Task: estimate the PET-MAD-S 1.6 (machine-learned potential) result for ScYN₂ (space group P4/mmm, No. 123).
Answer: mean atomic volume 13.1 Å3/atom

Task: estimate the PBEsol result for delafossite ScCuO2 (space group R-3m).
Answer: mean atomic volume 12.6 Å3/atom
When it is measured, the volume is 12.75 Å³/atom (diffraction).

Task: estimate the mBJ result for ZnPbS₂ (space group P3m1, No. 156).
Answer: average electron effective mass 0.57 m_0

Q: What does PBE give for NiPtSi₂ (space group Pmn2₁, No. 31) (-1.6% biaxial strain in the (100) plane)?
A: The first-shell Pt bond distance (max.) is 2.823 angstrom and the out-of-plane strain ε⊥ for the (100) orientation is 1.999 %.

Task: estimate the PBE result for LiSbTi₂S₆ (space group R3, No. 146) (-0.75% uniaxial strain along [0001]).
Answer: strain energy Es 0.221 meV/atom and axial stress under uniaxial loading (tensile positive) -0.431 GPa

Task: estimate the revPBE result for Mn₂SrBaO₅ (space group Pmc2₁, No. 26) (spins ferromagnetic).
Answer: maximum local spin moment 3.514 μ_B

Q: What does PBEsol give for 1T-TiSSe?
A: The density of electronic states g(E) within roughly 0.2 eV on either side of the Fermi level is 0.239 states/eV per atom and the average electron speed at the Fermi level is 3.580 10⁵ m/s.

Q: What does PBEsol give for NaHF₂ (space group R3̄m, No. 166) (-3.6% uniaxial strain along [0001])?
A: The mean transverse normal strain is 1.675 %.

Task: estimate the WC result for RbO (space group P6̄2m, No. 189).
Answer: mean atomic volume 20.6 Å3/atom

Q: What does PBEsol give for Ga3NPAs (space group Cm) (-0.5% biaxial strain in the (001) plane)?
A: The first-shell P bond distance (max.) is 2.367 angstrom and the out-of-plane strain ε⊥ for the (001) orientation is 0.423 %.

Task: estimate the PBEsol result for PtNi4 (space group C2/m) (spins alternating (010) planes) (remark: doubtful).
Answer: density of electronic states g(E) within roughly 0.4 eV on either side of the Fermi level 1.975 states/eV per atom

Q: What does r2SCAN give for AlIn₂As₃ (space group Pm, No. 6) (-2.4% uniaxial strain along [100])?
A: The hole effective mass mh* harmonically averaged over directions is 0.155 m_0, the strain energy Es is 4.283 meV/atom and the axial stress under uniaxial loading (tensile positive) is -2.117 GPa.

Task: estimate the HSE06@PBE result for a sheet of WTe₂ (+0.75% biaxial strain in its plane) (remark: doubtful: the step to a band edge, which was taken from another method's bands, may not hold here).
Answer: calculated electronic band gap 1.51 eV

Q: What does PBEsol give for bcc Sr (+1.6% biaxial strain in the (001) plane, other dimensions held)?
A: The density of electronic states g(E) within roughly 0.2 eV on either side of the Fermi level is 1.196 states/eV per atom, the strain energy Es is 1.694 meV/atom and the mean in-plane stress σ∥ (positive = tensile) is 0.395 GPa.

Q: What does r2SCAN give for t-VLaO₄?
A: The maximum local spin moment is 0.000 μ_B.

Q: What does PBE give for CoTe (space group P6₃/mmc, No. 194)?
A: The density of states at the Fermi level is 0.854 states/eV per atom.